Computed values

Task: estimate the SevenNet-0 (machine-learned potential) result for Ag2FeGeSe4 (Pmn21) (remark: not the ground state; without LO-TO splitting).
Answer: top optical phonon 219 cm-1

Q: What does rMS-RPBEl give for hexagonal GaPdV (P6<sub>3</sub>/mmc, hexagonal) (remark: not the ground state; doubtful)?
A: The energy of formation is -0.4 eV/atom.

Q: What does HSE06+D3(BJ) give for C5H7N11O6 (P-1) (at 2 GPa)?
A: The volume is 9 Å³/atom.
In experiments on C5H7N11O6 (P-1) at ambient pressure, the volume is 9.97 Å³/atom (150 K, diffraction).

Q: What does r2SCAN+rVV10 give for C6H2I2N2O (P212121) (remark: doubtful: it includes the strain energy of another functional's geometry)?
A: The energy of formation is 0.1 eV/atom.

Q: What does r2SCAN meta-GGA give for ZrTi2N3 (I4/mmm) (-2.25% uniaxial strain along [110])?
A: The lattice constant a is 3.075 Å, the lattice constant c is 13.19 Å, the density is 6.099 g/cm³, the mean distance to the nearest neighbour is 2.090 Å, the shortest distance from Zr to its first shell of neighbours is 2.144 Å and the longest distance from Zr to its first shell of neighbours is 2.231 Å.

Task: estimate the DFT-LDA result for tetragonal FeMn<sub>3</sub>Y<sub>2</sub>Si<sub>4</sub> (P-4m2, tetragonal) (shear strain of +4.5% between the [001] and [110] directions).
Answer: net moment 0.6 μB/atom

Q: What does rSCAN give for tetragonal sodium hexafluoroaluminate (Na<sub>3</sub>AlF<sub>6</sub>) (I4/mmm, tetragonal)?
A: The mean electron mass is 0.63 m_e.

Q: What does EAM (force field) give for monoclinic WTa<sub>6</sub> (C2/m, monoclinic) (+4.5% isotropic strain within the (010) plane)?
A: The energy relative to the unstrained cell is 55.65 meV/atom and the mean in-plane stress, positive in tension is 11.12 GPa.

Task: estimate the r2SCAN+D3(BJ)-ATM result for NbWPtCu (Pmm2) (at 4 GPa).
Answer: theoretical band gap 0.0 eV

Task: estimate the r2SCAN+rVV10 result for trigonal WZrHfSe<sub>6</sub> (P312, trigonal).
Answer: theoretical band gap 0.0 eV

Q: What does SOGGA give for orthorhombic Sn<sub>3</sub>Pb<sub>3</sub>Cd<sub>2</sub>S<sub>8</sub> (Pmm2, orthorhombic) (uniaxial ε_[100] = +1.5%, ε<sub>⊥</sub> = 0)?
A: The energy relative to the unstrained cell is 1.499 meV/atom and the uniaxial stress, positive in tension is 1.501 GPa.

Task: estimate the HSE06 hybrid DFT result for triclinic Mo<sub>2</sub>Cu<sub>2</sub>O<sub>7</sub> (P-1, triclinic).
Answer: energy of formation -1.5 eV/atom

Q: What does HSE06 hybrid DFT give for tetragonal CdSrRb<sub>2</sub>P<sub>2</sub> (P-4m2, tetragonal)?
A: The energy of formation is -0.6 eV/atom.

Task: estimate the SOGGA result for La3RuPb (Pm-3m).
Answer: lowest optical phonon at the zone centre (negative if imaginary) 30.72 cm⁻¹

Q: What does HSE06 hybrid DFT give for rhombohedral ordered MgGa<sub>0.5</sub>Al<sub>1.5</sub>O<sub>4</sub> (R3m, rhombohedral) (+2.4% isotropic strain within the (10-10) plane)?
A: The mean electron mass is 0.35 m_e.

Task: estimate the GLLB-SC result for SiTe (Cmc21) (-0.75% uniaxial strain along [001]).
Answer: mean electron mass 0.24 m_e

Task: estimate the DFT-LDA result for tetragonal AuTi<sub>3</sub> (P4/mmm, tetragonal) (remark: doubtful: it includes the strain energy of another functional's geometry).
Answer: energy of formation -0.2 eV/atom

Q: What does r2SCAN+rVV10 give for trigonal VTi<sub>3</sub>Se<sub>8</sub> (P-3m1, trigonal)?
A: The energy of formation is -1.2 eV/atom.

Task: estimate the TASK result for tetragonal PdMn<sub>3</sub>Ti<sub>4</sub> (P4/mmm, tetragonal) (remark: doubtful).
Answer: net moment 0.4 μB/atom

Task: estimate the r2SCAN meta-GGA result for cubic PdRuP (F-43m, cubic).
Answer: energy of formation -0.5 eV/atom

Task: estimate the GGA-PBEsol result for rhombohedral Ni<sub>3</sub>PdSc<sub>4</sub> (R-3m, rhombohedral).
Answer: volume 16 Å³/atom

Q: What does rigid-ion Morse (force field) give for beta-Al2TiO5 (Cmcm) (remark: doubtful: it relaxed to a cell whose proportions differ from the given one's by over 8%)?
A: The volume is 10 Å³/atom.

Task: estimate the r2SCAN meta-GGA result for rhombohedral Mn<sub>3</sub>CrRe<sub>2</sub> (R-3m, rhombohedral).
Answer: energy of formation 0.1 eV/atom

Q: What does r2SCAN meta-GGA give for B8P6SbAs (Amm2) (-1.2% uniaxial strain along [001])?
A: The theoretical smallest direct gap is 1.283 eV.